Compound	Space group	System	measured	Method	Remark	Result
CdSe4Y2	#156	pressure: 1 GPa	-	PBE	-	harmonic average of the effective mass of holes over crystal directions 1.675 m_0
Ge2HfSi2Ti3	#6	-2.25% (001) biaxial strain	-	PET-OMAD-S (machine-learned potential)	-	cell volume per atom 15.3 Å³/atom
Fe2NiPd	#123	+3% (001) biaxial strain	-	EAM (force field)	-	cell volume per atom 12.6 Å³/atom
O3SnSr	#74	-	O3SnSr (Pnma): optical gap = 4.1 eV (roughly, an indirect gap, at an unstated temperature)	PBE0	-	theoretical energy band gap 4.16 eV
Cs2F6MoNa	#225	+2.4% (111) biaxial strain	-	optB86b-vdW	-	largest local spin magnetic moment μ_spin 2.600 μB
Co3Ru	#65	-	-	RPBE	-	ΔH_f 0.15 eV per atom
CoNiSiSn	#99	(001) biaxial strain, ε_∥ = -1.5%, ε_⊥ = 0	-	PBE	doubtful	electronic density of states near the Fermi level (within about 0.2 eV) 0.620 states/eV per atom
LuGa2AlS6	R3	+1.5% biaxial strain in the (0001) plane	-	HSE06@PBE	-	theoretical energy band gap 2.02 eV
L12 NbRu3	-	pressure: 5 GPa	-	PBE	-	electronic density of states near the Fermi level (within about 0.2 eV) 1.058 states/eV per atom; average v_F 5.121 10⁵ m/s
HfO8Sn3	#65	-	-	r2SCAN	-	a-axis length 6.753 Å; b-axis lattice constant 6.773 Å; unit-cell parameter c 6.418 Å; crystal density 7.496 g cm⁻³; mean distance to the closest neighbouring atom 2.064 Å
ordered W0.75Mo0.25O3	#107	+2.4% (001) biaxial strain	-	r2SCAN+rVV10	doubtful	electron effective mass 0.25 m_0
LaY	P-6m2	+1.2% biaxial strain in the (0001) plane	-	PET-OMAD-S (machine-learned potential)	-	strain energy 1.371 meV per atom; mean in-plane stress (negative in compression) 0.563 GPa
cubic Na3PSe4	#217	-	-	r2SCAN	without LO-TO splitting	highest-frequency Γ mode without LO–TO splitting 412 1/cm
CZr3	#167	-	-	r2SCAN	-	ΔH_f -0.49 eV per atom
K2TaNbO6	R3m	+0.75% biaxial strain in the (0001) plane	-	PBE	-	electron effective mass 0.69 m_0
YIn3Al2N6	Cm	-	-	PBE+D2	-	electron effective mass 0.16 m_0
CsNiCl3	P63/mmc	+2.4% uniaxial strain along [0001], other dimensions held	-	r2SCANh	-	total magnetic moment per atom 0.40 μ_B/atom
beta-Ga2O3	-	uniaxially strained by +1.5% along [100]	unstrained Ga2O3 (beta (monoclinic), C2/m): band gap = 4.7 eV (XPS O 1s energy loss)	HSE06@PBE	-	theoretical energy band gap 3.96 eV
BiGa2InP2	#156	-	-	PET-OMAD-S (machine-learned potential)	-	G_Hill 24.63 GPa; modulus of elasticity (Hill average) 64.59 GPa; elastic stiffness coefficient c11 91.63 GPa; elastic stiffness coefficient c12 41.68 GPa; elastic stiffness coefficient c13 34.53 GPa; elastic stiffness coefficient c33 108.4 GPa
wurtzite CSn	#186	-	-	PBEsol	-	cell volume per atom 15.9 Å³/atom
As2Ga3Sb	#119	using the Al3As2Sb cell parameters	-	LDA	-	theoretical energy band gap 0.00 eV
AsCsF6	#148	-	-	PBE	-	electron effective mass 0.86 m_0
NbO8Ru3	#65	uniaxially strained by -1.5% along [100]	-	PBE	-	a-axis length 6.582 Å; b-axis lattice constant 6.731 Å; unit-cell parameter c 5.932 Å; crystal density 6.622 g cm⁻³; mean distance to the closest neighbouring atom 1.968 Å; shortest Ru nearest-neighbour distance 1.893 Å
FeS	#194	-	-	PBEsol	-	electronic density of states near the Fermi level (within about 0.2 eV) 1.024 states/eV per atom; average v_F 2.622 10⁵ m/s
AgC2ZnZr	#119	-	-	PBE	-	cell volume per atom 19.1 Å³/atom
BaCaHf2O6	I-42m	at 3 GPa	-	PBEsol	-	a-axis length 5.669 Å; unit-cell parameter c 8.266 Å; crystal density 7.880 g cm⁻³; mean distance to the closest neighbouring atom 2.168 Å; shortest Hf nearest-neighbour distance 2.067 Å; longest center-to-vertex distance in the Hf coordination polyhedron 2.069 Å
HgS2Sn	-	2D slab	-	PBE	-	ΔH_f -0.17 eV per atom
MnFeTi2O6	R3	at 3 GPa	-	PBEsol	-	ΔV/V_0 -1.619 %
PtS4Zr	#10	(100) biaxial strain, ε_∥ = -4.5%, ε_⊥ = 0	-	PBE+D3(BJ)	doubtful: the gap is so narrow that the bands may be inverted	harmonic average of the effective mass of holes over crystal directions 0.459 m_0
Nb2TiVO8	Cm	-0.8% biaxial strain in the (001) plane	-	HSE06	-	largest local spin magnetic moment μ_spin 1.398 μB
AsB2N	#6	-	-	LDA	-	cell volume per atom 9.9 Å³/atom
CoNi4Si10	#71	+1.2% (001) biaxial strain	-	PBEsol	-	electronic density of states near the Fermi level (within about 0.4 eV) 0.232 states/eV per atom; strain energy 3.291 meV per atom; mean in-plane stress (negative in compression) 3.349 GPa